First-principles data

With DFT (PBE), we obtain for the (11$\bar{2}$0) InGaAs$_{2}$ surface (space group P3m1, trigonal) (8.3-Å-thick slab) (remark: doubtful: it includes the strain energy of another functional's geometry) a surface formation energy of 0.38 J/m2.
Calculations on a 2D form of Sb$_{4}$SSe$_{2}$Te$_{3}$ (space group Cm, monoclinic) (1-layer slab) with PBE+D3(BJ) (remark: doubtful) yield an electron affinity (EA) of 4.12 eV.
With SevenNet-l3i5 (machine-learned potential), we obtain for the (100) PdNiGe$_{2}$ surface (space group Pmn2$_{1}$, orthorhombic) (7.0-Å-thick slab) a surface formation energy of 1.00 J/m2.
With r2SCAN+D3(BJ), we obtain for BiSb5Se2Te7 (space group Cm) an average interlayer distance d of 10.27 angstrom.
Calculations on the (001) MgHf$_{2}$O$_{5}$ surface (space group Cmcm, orthorhombic) (10.4-Å-thick slab) with DFT (PBEsol) yield a surface formation energy of 1.83 J/m2.
Calculations on a sheet of BiSb3Te6 (space group Cm) (1 layer) with PBE+D3(BJ) (remark: doubtful) yield a directional harmonic mean hole mass ⟨1/m$_{h}$*⟩⁻¹ of 0.271 m_0.
With revPBE, we obtain for Sr$_{2}$HfSnO$_{6}$ (space group I4/m, tetragonal) (remark: doubtful: it includes the strain energy of another functional's geometry) a heat of formation of -2.68 eV/atom.
With DFT (PBE), we obtain for the (110) HfPdBi surface (space group I4mm, tetragonal) (11.9-Å-thick slab) a mean distance to the closest neighbouring atom of 2.822 angstrom, a slab thickness d between the centres of the outermost atoms of 9.889 angstrom and a minimum distance between any two atoms of 2.609 angstrom.
Calculations on the (010) GaAlP$_{2}$ surface (space group Pmc2$_{1}$, orthorhombic) (6.7-Å-thick slab) with r2SCAN meta-GGA yield an electron affinity (EA) of 3.96 eV.
With r2SCAN meta-GGA, we obtain for α-cristobalite germania a directional harmonic mean hole mass ⟨1/m$_{h}$*⟩⁻¹ of 2.662 m_0.
With PBE0, we obtain for substitutional Ti on the Cr site in cadmium chromium selenide (CdCr$_{2}$Se$_{4}$) (space group I4$_{1}$/amd, tetragonal) (substitution level 1/8) (remark: doubtful) a computed width of the largest electronic gap close to E$_{F}$ of 1.822 eV. Measurements on undoped CdCr2Se4 (Fd-3m) find a band gap of 1.16 eV (20 K).
With r2SCAN meta-GGA, we obtain for Sr$_{2}$CaMgF$_{8}$ (space group I4/mmm, tetragonal) a mean atomic volume of 13.9 Å³/atom.
With LAK, we obtain for the (110) rock salt tin monoselenide surface (6.3-Å-thick slab) a work function Φ of 3.90 eV. Experimentally, SnSe (Pnma) has a work function of 3.9 eV.
Calculations on the (10$\bar{1}$0) wurtzite indium nitride surface (space group P6$_{3}$mc, hexagonal) (12.3-Å-thick slab) with r2SCAN meta-GGA yield a surface formation energy of 1.44 J/m2.
With DFT (PBE), we obtain for the (101) surface of LaMn2Si2 (space group I4/mmm) (11.3 Å film) a mean distance to the closest neighbouring atom of 2.499 angstrom, a slab thickness d between the centres of the outermost atoms of 10.17 angstrom and a minimum distance between any two atoms of 2.320 angstrom.
Calculations on a neutral Cd vacancy (site 4 of 4) in MgCd$_{4}$STe$_{4}$ (space group Cm, monoclinic) (30-atom cell, μ$_{i}$ = μ$_{i}$(pure element)) with DFT (PBE) yield an E$_{f}$ of 2.73 eV.